First-principles data

hexagonal Mg5ZnO6 (#187), +2% isotropic strain within the (11-20) plane / DFT-r2SCAN / lattice constant a: 3.512 Å / lattice constant c: 12.87 Å / density: 3.492 g/cm³ / mean distance to the nearest neighbour: 2.006 Å / shortest distance from Mg to its first shell of neighbours: 2.005 Å / longest distance from Mg to its first shell of neighbours: 2.161 Å
orthorhombic tridymite (silicon dioxide) (#20), at 4.5 GPa / DFT-PBEsol / theoretical band gap: 5.8 eV [experiment: SiO2 (P3221): optical gap = 8.5 eV (the onset of absorption, not the exciton's peak, at 80 K, by optical absorption, on a single crystal)]
Sc3In2YN6 (P2/m) / DFT-r2SCAN / electron effective mass: 0.35 m_e
tetragonal La2Ir2GeSi (#99) / optB88-vdW / theoretical band gap: 0.0 eV
orthorhombic In3AlAsSb3 (#38) / DFT-PBEsol / elastic Debye temperature: 220.3 K
monoclinic Ba2CaMgN8 (#5) / DFT-PBEsol / density of states within about 0.4 eV of the Fermi level: 0.492 states/eV per atom / shear modulus (Hill average): 14.45 GPa / Young's modulus (Hill average): 39.06 GPa / highest zone-centre vibration of the computed cell: 1594 cm⁻¹ / Poisson's ratio (Hill average): 0.351 / longitudinal speed of sound in a polycrystal: 3.958 km/s
Y5Te (P4/mmm) / PET-OMat-S (machine-learned potential) / shear modulus (Hill average): 20.65 GPa / Young's modulus (Hill average): 53.29 GPa / elastic constant C11: 79.50 GPa / elastic constant C12: 22.89 GPa / elastic constant C13: 35.66 GPa / elastic constant C33: 44.10 GPa
tetragonal indium(III) phosphate (InPO4) (#82) / WC / volume: 16 Å³/atom [experiment: InPO4 (Cmcm): volume = 11.75 Å³/atom (diffraction)]
trigonal InAlSb2 (#156), +3% isotropic strain within the (11-20) plane / PET-MAD-S 1.6 (machine-learned potential) / volume: 33 Å³/atom
Li2ScTlS2Se2 (P1), -2.25% uniaxial strain along [010] / PET-MAD-S 1.6 (machine-learned potential) (remark: without LO-TO splitting) / highest zone-center phonon: 370 cm-1
hexagonal PdCu2Sn2 (#187) / MS0 / formation energy: -0.2 eV/atom
monoclinic CsK4H5 (#12), -1% isotropic strain within the (001) plane / DFT (LDA) / theoretical smallest direct gap: 2.590 eV